ZrMo2SiC4 (P3m1), +1% biaxial strain in the (10-10) plane by HSE06 → volume 13 Å³/atom
CuZnIn (F-43m) by PBEsol → volume 18 Å³/atom
MoNi3 (Pm-3n) by PBEsol → volume 12 Å³/atom; vs measured: MoNi3 (Pmmn): volume = 11.90 Å³/atom (diffraction)
BaAu3 (R-3m) by PBEsol → volume 25 Å³/atom
Zn2GeSiN4 (I-42m) by PET-OMat-S (machine-learned potential) → volume 11 Å³/atom
CsMg4P3 (P4/mmm) by LDA → volume 24 Å³/atom
CdHg2Te3 (I-4m2) by PBEsol → volume 34 Å³/atom
Mo2CrS2Se4 (P3m1), -3% biaxial strain in the (0001) plane by r2SCAN+rVV10 (remark: not the ground state; doubtful) → volume 19 Å³/atom
In4AlN5 (R3m), -3% uniaxial strain along [1-100] by r²SCAN → volume 14 Å³/atom
Cs3In2I5 (C2/m) by LDA → volume 46 Å³/atom
Sc2AuIn (P4/mmm), pressurized to 1 GPa by r2SCAN-L → volume 21 Å³/atom
CsRb2InBr4 (P2/m) by PET-MAD-S 1.6 (machine-learned potential) → volume 42 Å³/atom
K5AuO2Te (P4/mmm) by HSE03+SOC → volume 30 Å³/atom
CeCuGe (P6_3/mmc), (0001) in-plane biaxial strain of -1.6% by PET-OMat-S (machine-learned potential) → volume 20 Å³/atom; vs measured: unstrained CeCuGe (P63/mmc): volume = 20.97 Å³/atom (diffraction)
Al2TeSSe (Cc) by r²SCAN (remark: doubtful: two programs disagree under PBEsol) → volume 29 Å³/atom
HfTiV2Ge2 (I4mm) by SCAN+rVV10 → volume 15 Å³/atom